First-principles data

## Ba1 Ge1 (Cmcm), uniaxial [100] strain of +2%
PBE results
lattice parameter along the a axis: 5.198 Å
unit-cell edge length b: 12.13 Å
lattice constant c: 4.333 Å
ρ: 5.106 g/cm^3
mean nearest-neighbour (NN) spacing: 3.086 Å
shortest Ge–X distance (X in the first shell): 2.678 Å
expt.: Ba1 Ge1 (Cmcm): a = 5.057, b = 11.942, c = 4.299 Å (diffraction, on the paper's own axes)

## SiO2 (P6222), -1% biaxial strain in the (10-10) plane
HSE06@PBE results
calculated direct gap Eg,dir: 7.782 eV
expt.: unstrained SiO2 (P42/mnm): optical gap 8.75 eV (single crystal, 290 K, optical absorption threshold)

## Sr2AlNbO6 (P4/mmm)
PBEsol+U results
electron band mass: 0.83 m₀

## Al1 Ga1 Se4 Zn1 (I-4)
PBEsol results
electron band mass: 0.16 m₀

## body-centered cubic Ti
LDA results
cell volume per atom: 15.8 Å³ per atom
expt.: volume 17.68 Å³/atom (298 K, diffraction)

## Ge5 P6 Si1 (Cm), uniaxial [100] strain of +1.2%
LDA results
calculated direct gap Eg,dir: 0.482 eV

## C1 F1 K1 O3 Sr1 (P-6m2), keeping the KCaCO3F lattice
r²SCAN results
remark: doubtful
hole eff. mass (directional harmonic avg.): 1.710 m₀

## Cd3S2Te (I4/mmm)
LDA results
cell volume per atom: 21.6 Å³ per atom

## Al1 O3 Y1 (R-3c)
r²SCAN results
remark: without LO-TO splitting
ω_max(Γ): 780 cm-1

## Ni3 Pt1 (P2/m), at 8 GPa
PBE results
lattice parameter along the a axis: 2.560 Å
unit-cell edge length b: 4.259 Å
lattice constant c: 4.403 Å
ρ: 12.85 g/cm^3
mean nearest-neighbour (NN) spacing: 2.468 Å
shortest Ni–X distance (X in the first shell): 2.457 Å

## GaInAsSb (R3m)
PBE results
ρ: 5.305 g/cm^3
mean nearest-neighbour (NN) spacing: 2.590 Å
lattice parameter along the a axis: 4.387 Å
lattice constant c: 21.48 Å
avg. NN distance at the In site (4 neighbors): 2.733 Å

## Nb1 O8 Sc1 Sr4 (C2/m), uniaxial [010] strain of +0.5%
PBE results
elastic strain energy: 0.211 meV atom⁻¹
σ (uniaxial, tension positive): 1.002 GPa